First-principles data

NiAl5 [C2/m], +1.5% biaxial strain in the (001) plane by PBEsol => V/N 14.9 Å³ per atom
Ga2PAs [P3m1, No. 156], P = 3 GPa by CHGNet 0.3.0 (machine-learned potential) => V/N 21.2 Å³ per atom
Cd4SeTe3 [Cm, No. 8], ε_biax = -1.2% in the (100) plane by PW91 => V/N 34.1 Å³ per atom
CaZrPd4P4 [C2/m, No. 12], ε_biax = +0.5% in the (100) plane by PBE => V/N 16.4 Å³ per atom
Cu4In3AlO8 [P2/m, No. 10] by r2SCAN => V/N 12.8 Å³ per atom
CuMnO2 [P-1, No. 2], ε_biax = -1.2% in the (100) plane by PET-OMat-S (machine-learned potential) => V/N 12.0 Å³ per atom; vs measured: unstrained CuMnO2 (C2/m): volume = 11.38 Å³/atom (diffraction)
RuRhAl2 [Pm, No. 6] by PBE => V/N 13.6 Å³ per atom
NaAgCl2 [P4/mmm, No. 123] by PBE => V/N 22.8 Å³ per atom
PbGe [F-43m], at 4.5 GPa by PBE => V/N 30.1 Å³ per atom
Ba2TiMoO6 [Fm-3m] by PBEsol => V/N 12.8 Å³ per atom
zinc-blende ZnS [F-43m] by PBE => V/N 20.3 Å³ per atom; vs measured: volume = 19.84 Å³/atom (diffraction)
TaNbO5 [P2/m] by PBEsol => V/N 13.7 Å³ per atom